Computed values

With PBEsol, we obtain for Mg3HgS2Te2 (space group #8) (cell parameters taken from HgMn3S2Te2) an ω_max(Γ) of the simulation cell of 415.1 cm-1.
Calculations on SnInMg2Sr (space group #107) with SCAN yield a cell volume per atom of 27.5 Å³ per atom.
With r2SCAN, we obtain for MnK2Cl4Br2 (space group #139) (remark: doubtful) a hole conductivity effective mass (directional harmonic mean) of 1.255 mₑ.
Calculations on CoIrRuNb (space group #47) (P = 1.5 GPa) with SCAN yield a density of states within about 0.2 eV of the Fermi energy of 0.755 states/eV per atom and an average band velocity magnitude at E_F of 4.241 10⁵ m/s.
With PBEsol0, we obtain for AuRb4Cl3 (space group #221) a calculated energy band gap of 4.75 eV.
With PBEsol, we obtain for tetragonal perovskite NbKO3 a calculated energy band gap of 1.57 eV.
Calculations on SnNaAs (space group #186) with PBEsol on HSE06 bands + SOC (remark: doubtful) yield a μ_n (⊥ c, T = 300 K) of 288.7 cm²/(V s).
With LDA, we obtain for Cd3SeTe2 (space group #15) a calculated energy band gap of 0.00 eV.
Calculations on chalcopyrite ZnGeN2 with HSE06@PBE yield a calculated energy band gap of 3.03 eV. Experimentally, ZnGeN2 (Pna21) has a band gap of 3.2 eV (powder, diffuse reflectance at room temperature).
Calculations on Pb5Se3Te2 (space group Immm) with r2SCAN yield a lowest q = 0 optical phonon frequency ν_opt (minus sign if imaginary) of -40.41 cm-1.
Calculations on Au2Sr2SSeF2 (space group #99) with PBEsol (remark: doubtful: the gap is so narrow that the bands may be inverted) yield a hole conductivity effective mass (directional harmonic mean) of 0.387 mₑ.
With AM05+SOC, we obtain for Heusler FeCo2Ge (space group Fm-3m) a density of states within about 0.2 eV of the Fermi energy of 1.106 states/eV per atom, a largest single-site spin moment (m_max) of 2.789 μ_B and a maximum on-site orbital magnetic moment (absolute value) of 0.073 μ_B.
Calculations on Ca2BiNbO6 (space group R-3) with HSE06 yield a calculated energy band gap of 3.12 eV.
With HSE06, we obtain for D022 InPd3 (+2.25% strain applied along the [110] axis) a cell volume per atom of 16.1 Å³ per atom.
With PBEsol, we obtain for TiGeO4 (space group I-4m2) (-1% biaxial strain in the (001) plane) a calculated direct gap E_g,dir of 2.686 eV.
Calculations on Zn3GeN (space group #221) with AM05 yield a calculated energy band gap of 0.00 eV.
Calculations on SnMgBr6 (space group #148) (+1.5% isotropic strain within the (0001) plane) with r2SCAN yield a cell parameter a of 6.749 Å, a c of 17.93 Å, a ρ of 4.383 g/cm^3, a ⟨d_NN⟩ of 2.653 Å, a shortest Sn–neighbor distance in the first coordination shell of 2.646 Å and a longest Sn bond length in the first coordination shell of 2.646 Å.
Calculations on Gd2O2Se (space group #164) with PBEsol yield an ω_max(Γ) of the simulation cell of 485.6 cm-1 and a largest single-site spin moment (m_max) of 6.853 μ_B.
Calculations on Al3WTi2 (space group #65) with PET-MAD-S 1.6 (machine-learned potential) (remark: without LO-TO splitting) yield a maximum zone-center phonon frequency (no LO-TO splitting) of 339 cm-1.
With PBEsol, we obtain for Ag2YLa (space group #225) a calculated energy band gap of 0.00 eV.
Calculations on FeRh2Hf (space group #123) with HSE12 (remark: not the ground state; doubtful: the cell isn't fully relaxed) yield a lowest q = 0 optical phonon frequency ν_opt (minus sign if imaginary) of 132.3 cm-1.
Calculations on CdAgCa2 (space group #225) with rev-vdW-DF2 yield a lowest q = 0 optical phonon frequency ν_opt (minus sign if imaginary) of 61.54 cm-1.
Calculations on TaVNi6 (space group Cmmm) (+3% uniaxial strain along [100], other dimensions held) with LDA yield a density of states within about 0.2 eV of the Fermi energy of 0.577 states/eV per atom.
Calculations on HfZrAsP (space group R3m) with PET-OMat-S (machine-learned potential) yield a lowest q = 0 optical phonon frequency ν_opt (minus sign if imaginary) of 136.7 cm-1.
With Stillinger-Weber (force field), we obtain for Hg4Cd2SeS5 (space group #8) a polycrystalline transverse sound velocity of 2.019 km/s and a Θ_D (elastic) of 228.3 K.
With r2SCAN, we obtain for NaCl-type InP (-1% isotropic strain within the (110) plane) a density of states within about 0.2 eV of the Fermi energy of 0.495 states/eV per atom, an average band velocity magnitude at E_F of 7.044 10⁵ m/s, a strain energy of 2.089 meV/atom and a mean biaxial stress (tension positive) of -1.624 GPa.
With r2SCAN+SOC, we obtain for AlMn (space group #221) (+2% isotropic strain within the (111) plane) a density of states within about 0.2 eV of the Fermi energy of 0.519 states/eV per atom, a largest single-site spin moment (m_max) of 3.420 μ_B and a maximum on-site orbital magnetic moment (absolute value) of 0.011 μ_B. In experiments on unstrained AlMn (τ, P4/mmm), the ordered moment is 1.94 μB (for Mn).
Calculations on CsLiH2 (space group R3m) with optB88-vdW (remark: doubtful) yield a hole conductivity effective mass (directional harmonic mean) of 0.932 mₑ.
With r2SCAN, we obtain for NbCsO3 (space group #99) (remark: doubtful) a hole conductivity effective mass (directional harmonic mean) of 1.609 mₑ.
With PBEsol, we obtain for NaAsF6 (space group R-3) a cell volume per atom of 14.9 Å³ per atom.
With r2SCAN, we obtain for Pt3Nb (space group #221) a cell parameter a of 3.973 Å, a ρ of 17.95 g/cm^3, a ⟨d_NN⟩ of 2.810 Å and a mean interatomic distance between platinum and its 12 nearest neighbouring atoms of 2.810 Å.
With vdW-DF-C09, we obtain for MoWSe4 (space group P-6m2) a cell volume per atom of 20.5 Å³ per atom.